| Formula | Symmetry | Case | Functional | Remark | Result | experiment |
|---|---|---|---|---|---|---|
| SnZrSr2O6 | P4/mmm | - | LAK | - | calculated direct band gap 4.220 eV | - |
| Pd2SiO4 | Fd-3m | - | PET-OMat-S (machine-learned potential) | - | cell volume per atom 11.5 Å³ per atom | - |
| RuZrSr2O6 | P4/mmm | - | SevenNet-0 (machine-learned potential) | without LO-TO splitting | highest Γ-point phonon frequency 687 cm⁻¹ | - |
| rock-salt BaTe | - | under uniaxial strain of -4.5% in the [111] direction | PET-OMat-S (machine-learned potential) | - | cell volume per atom 43.9 Å³ per atom | unstrained BaTe (Fm-3m): volume = 42.62 Å³/atom (diffraction) |
| tetragonal TiPbO3 | - | under uniaxial strain of +0.75% in the [110] direction | GW (G0W0 from PBE) | - | calculated direct band gap 4.588 eV | - |
| NbZrHf2O8 | Pmm2 | biaxially strained by -1% in the (001) plane | PET-OMAD-S (machine-learned potential) | - | total energy per atom referenced to zero strain 4.044 meV atom⁻¹; mean in-plane stress (negative in compression) -6.027 GPa | - |
| SnSiGe2 | Pm | +3% shear, axes [001] and [010] | PBE | - | average nearest-neighbor distance 2.485 Å; shortest Sn–neighbor distance in the first coordination shell 2.627 Å; longest Sn–X distance (X = first-shell neighbor) 2.701 Å | - |
| fcc Rh | - | - | PBE | - | cell volume per atom 14.0 Å³ per atom | volume = 13.75 Å³/atom (diffraction) |
| wurtzite BP | P6_3mc | biaxially strained by +0.5% in the (0001) plane | SCAN | - | lowest Γ-point phonon frequency excluding acoustic modes (imaginary reported as negative) 229.6 cm⁻¹ | - |
| cubic TiC | - | - | PBE | - | polycrystalline Poisson's ratio ν (Hill average) 0.210; aggregate compressional wave velocity VP 10.01 km s⁻¹; transverse elastic wave velocity in the polycrystal 6.061 km s⁻¹; θD from the mean sound velocity 920.2 K | Poisson's ratio = 0.182 (rock salt), longitudinal speed of sound = 10.12 km/s (ceramic, ultrasonic pulse-echo), transverse speed of sound = 6.1 km/s (ceramic, 96% dense, pulse-echo ultrasonic), Debye temperature = 935 K (single crystal, 295 K, from elastic constants, ultrasonic coherent pulse/cw velocities along [110]) |
| HfZr3O8 | P-4m2 | +2.4% uniaxial strain along [110] | GW (G0W0 from PBE) | - | calculated bandgap energy 5.43 eV | - |
| SbAlPAs | P3m1 | - | PBEsol | - | formation energy from the elements -0.04 eV per atom | - |
| SnLi2F6 | P-31m | under uniaxial strain of +1% in the [11-20] direction | PBE | - | static dielectric constant ε0 8.1 | - |
| Zr2TaN3 | I4/mmm | under uniaxial strain of +4.5% in the [100] direction | r2SCAN+rVV10 | - | calculated bandgap energy 0.00 eV | - |
| ZrCa3CAs2 | P-6m2 | - | PBE | - | DOS within ~0.2 eV of EF 0.405 states/eV per atom | - |
| Ni3Fe3Si2 | Pmmm | - | MACE-MPA-0 (machine-learned potential) | - | cell volume per atom 11.2 Å³ per atom | - |
| Li4PCl | R-3m | biaxially strained by -1.5% in the (0001) plane | vdW-DF-cx | - | cell volume per atom 18.1 Å³ per atom | - |
| CdAg2Mg | Fm-3m | - | LDA | - | DOS within ~0.2 eV of EF 0.253 states/eV per atom; mean Fermi speed 13.91 10⁵ m/s | - |
| RuFe7 | Im-3m | - | PBEsol | - | a-axis lattice constant 5.693 Å; mass density 8.854 g/cm3; average nearest-neighbor distance 2.465 Å | - |
| ZrPbO2Se | P4/mmm | pressure: 5 GPa | MACE-MPA-0 (machine-learned potential) | - | cell volume per atom 18.8 Å³ per atom | - |
| FeMgCaH6 | F-43m | - | PBEsol | - | lowest Γ-point phonon frequency excluding acoustic modes (imaginary reported as negative) 182.6 cm⁻¹; one-third of the trace of the high-frequency dielectric tensor 5.431; static refractive index n(0) averaged over directions 2.331; birefringence Δn (ne − no) 0.000 | - |
| Ru | Im-3m | - | rev-vdW-DF2 | - | DOS within ~0.2 eV of EF 1.961 states/eV per atom; mean Fermi speed 3.687 10⁵ m/s | - |
| AlSc2N3 | P-3m1 | - | optB86b-vdW | - | bulk modulus K 221 GPa | - |
| W4SeS7 | R3m | -1% biaxial strain in the (0001) plane | GFN1-xTB (tight binding) | - | calculated direct band gap 1.992 eV | - |
| GeSi3O8 | P3 | biaxially strained by +2.4% in the (0001) plane, cell otherwise fixed | PBE0@PBE | - | calculated bandgap energy 7.32 eV | - |
| AgCaAs | P-62m | biaxially strained by +1.6% in the (0001) plane | HSEsol | - | calculated direct band gap 0.233 eV | - |
| wurtzite SiGe | P63mc | -0.75% uniaxial strain along [1-100] | Tersoff (force field) | - | lowest Γ-point phonon frequency excluding acoustic modes (imaginary reported as negative) 126.4 cm⁻¹ | - |
| Si | Pm-3m | - | SCAN | - | cell volume per atom 15.9 Å³ per atom | Si (Fd-3m): volume = 20.02 Å³/atom (diffraction) |
| Al5CuNi | Cm | - | SevenNet-l3i5 (machine-learned potential) | - | lowest Γ-point phonon frequency excluding acoustic modes (imaginary reported as negative) 105.9 cm⁻¹ | - |
| K2ClBr | R-3m | under uniaxial strain of +3% in the [11-20] direction | vdW-DF-cx | - | total energy per atom referenced to zero strain 1.524 meV atom⁻¹; uniaxial stress (+ tensile, − compressive) 0.486 GPa | - |
| Be4I5Br3 | P1 | - | r2SCAN+D3(BJ) | - | longest Br–X distance (X = first-shell neighbor) 2.195 Å | - |
| GaInAs2 | P3m1 | biaxially strained by -1% in the (0001) plane | PET-OMat-S (machine-learned potential) | without LO-TO splitting | highest Γ-point phonon frequency 234 cm⁻¹ | - |